DFT results

At the r2SCAN level, the (201) face of bixbyite-type divanadium trioxide shows a surface energy per unit area of 1.73 J/m2.

At the r2SCAN level, rhombohedral Sc$_3$AlO$_6$ (R$\bar{3}$) shows a volume per atom of 11.0 Å3/atom.

At the HSE06 level, SnGe4O10 (P-1) shows a volume per atom of 9.8 Å3/atom.

According to PBEsol, orthorhombic ErIrP (Pnma) has a compression modulus of 184 GPa.

At the r2SCAN+U level, monoclinic CaFeO(AsO$_4$) (C2/c) shows a mass density of 4.28 g/cm³ and a formation energy ΔE$_{cp}$ relative to the most competing phases of 12 meV atom⁻¹.

According to HSE06 with spin-orbit coupling where it matters, over all directions, spinel MgRh$_2$O$_4$ (Fd$\bar{3}$m) has an electron effective mass m* of 0.60 m0.

At the r2SCAN level, tetragonal Fe$_5$GaAl$_4$ (P4/mmm) shows a volume per atom of 12.8 Å3/atom.

According to r2SCAN+rVV10, BiPtTe (P213) has a shear modulus of elasticity of 38 GPa and a tensile modulus of 102 GPa.

According to HSE06, α-aluminum(III) oxide (R$\bar{3}$c) has a theoretical direct band gap of 8.14 eV. In the lab, Al2O3 (R-3c) shows a band gap of 8.7 eV (hR10, ceramic, >99% purity).

According to r2SCAN+rVV10, orthorhombic dipotassium trisulfide (Cmc2$_1$) has a volume per atom of 26.4 Å3/atom. When it is measured, the volume is 27.08 Å³/atom (diffraction).

According to r2SCAN+rVV10, hexagonal In$_4$Se$_3$S (P6$_3$/mmc) has a compression modulus of 28 GPa.

According to r2SCAN, orthorhombic Li$_3$GaSiO$_5$ (Pna2$_1$) has a compression modulus of 89 GPa.

According to r2SCAN, the (001) face of tetragonal CsSrP (P4/nmm) has an ionization potential of 1.88 eV.

According to HSE06 (on a learned potential's structures, which DFT didn't relax again where its forces were small, with any size correction from that potential's own relaxations, and in HSE06's lattice), MgV2O5 (Cmcm) (remark: here with no correction for the supercell's size) has an E$_m$ (Cu_i, lowest-barrier path, HSE06) of 0.621 eV.

According to r2SCAN, rhombohedral Y$_2$Fe$_3$Al (R$\bar{3}$m) has a theoretical E$_g$ of 0.00 eV.

At the RPBE level, the (10$\bar{1}$4) face of rhombohedral HfZrC$_2$ (R$\bar{3}$m) (remark: on (10−14), O next to Hf, H to C) shows a RPBE energy of H$_2$O fragments coadsorbed on neighboring sites of -0.71 eV.